Simulation summary

At the G0W0@r2SCAN level, Y2O2(O2) (space group No. 12) shows a calculated smallest vertical QP gap minus fundamental QP gap (G₀W₀ without e–h interaction) of 0.13 eV. According to r2SCAN+rVV10, NbTeSe (space group No. 11) (remark: the magnetic order is undecided) has a maximum atomic magnetic moment μ_max of 0.07 μ_B, a magnetization of 0.00 T, a Fermi-level spin polarization magnitude of 1 % and an energy of the lowest non-ferromagnetic order relative to the ferromagnetic state of 0.0 meV per magnetic atom. At the a hybrid's calculation of manganese's light (HSE06 ΔSCF on r2SCAN+U's structure, scaled to measurement) level, Mg2Ge3O8 (space group P4332) shows a Mn²⁺ emission energy of 2.343 eV. At the r²SCAN level, the (210) surface of KTaO3 (space group Pm-3m) shows a surface energy per unit area of 1.19 J m⁻². At the r2SCAN+rVV10 level, CBrF3 (space group No. 36) shows a formation energy per atom of -1.44 eV/atom. At the the study of a defect (r2SCAN, against HSE06's band edges) level, a vacancy on the N sublattice in MoN2 (space group No. 187) shows a ΔEf of the defect at midgap under optimal growth conditions for its formation of 2.50 eV. According to r²SCAN, nadorite (PbSbO2Cl) has a r2SCAN high-frequency relative permittivity of 5.28. At the r2SCAN+rVV10 level, NbTe5 (space group No. 63) (without spin polarization) shows a mean atomic volume of 31.9 A^3/atom. At the the study of adsorption in BEEF-vdW (on RPBE's structures) level, a (112) slab of Pt8Te (space group No. 139) shows a BEEF-vdW ensemble uncertainty in the H adsorption energy of 0.07 eV, a BEEF-vdW ensemble uncertainty in the S adsorption energy of 0.29 eV and a BEEF-vdW ensemble uncertainty in the adsorption energy difference between H and S of 0.28 eV. According to r²SCAN, Gd4C2Cl5 (space group No. 71) has a rigidity modulus of 19 GPa and a Young's modulus of 50 GPa. At the learned potential, on a structure that it relaxed and DFT didn't level, a (110) slab of Mo2PtAs (space group No. 12) (slab: large) shows an E_ads(N) from an ML potential on its own relaxed geometry without DFT relaxation of -0.44 eV, an E_ads(O) from an ML potential on its own relaxed geometry without DFT relaxation of -0.65 eV and an E_ads(N) − E_ads(O) from an MLIP (MLIP-relaxed structure, no DFT relaxation) of 0.206 eV. At the r²SCAN level, Ta18CdGe11 (space group No. 5) shows a density of 13.86 g cm⁻³, a decomposition energy (negative if stable) of 132 meV per atom, a crystal binding energy relative to isolated atoms of 6.50 eV/atom and a D(EF) of 0.49 per eV per atom. At the r²SCAN level, a (110) slab of half-Heusler HfNiPb (without spin polarization) shows a WF of 4.24 eV. According to r²SCAN, a neutral vacancy on the N sublattice in Y4Ga2N (space group No. 139) (N-rich) has a ΔEf of 3.96 eV. According to r²SCAN, LaZn11 (space group I41/amd) has a bulk modulus B of 92 GPa. At the r2SCAN+rVV10 level, a (10-1) slab of In2ZrSe3 (space group No. 11) (remark: about 0.4 eV less on a face of like energy) shows an electron affinity at the semilocal level of 4.44 eV and an ionization potential (semilocal DFT) of 4.67 eV. According to the study of adsorption in HSE06 (starting from r2SCAN's structures), a (100) slab of Cu3TaTe4 (space group No. 215) has a CO adsorption energy (HSE06) of -1.16 eV. According to DD-r2SCANH, Mg(ClO4)2·2H2O (space group No. 12) has a calculated band-gap energy of 10.97 eV. According to r²SCAN, Mg2CdO3 (space group No. 71) has a mean atomic volume of 10.7 A^3/atom. According to r²SCAN, LaNi4O(AsO3)(AsO4)2 (space group No. 1) has a maximum atomic magnetic moment μ_max of 1.62 μ_B, a magnetization of 0.00 T and an energy of the lowest non-ferromagnetic order relative to the ferromagnetic state of -20 meV per magnetic atom. According to r²SCAN, Y2SiS (space group No. 141) has a bulk modulus B of 79 GPa. At the HSE level, thortveitite-type In2Si2O7 shows a calculated smallest valence-to-conduction band separation at the same k-point of 4.85 eV and a calculated band gap with SOC of 4.76 eV. According to r²SCAN, Dy4Zr3SnO14 (space group R-3m) has a formation energy per atom of -3.56 eV/atom. According to r²SCAN, Co3Ir (space group Pm-3m) has a magnetic moment per atom of 1.75 μB per atom.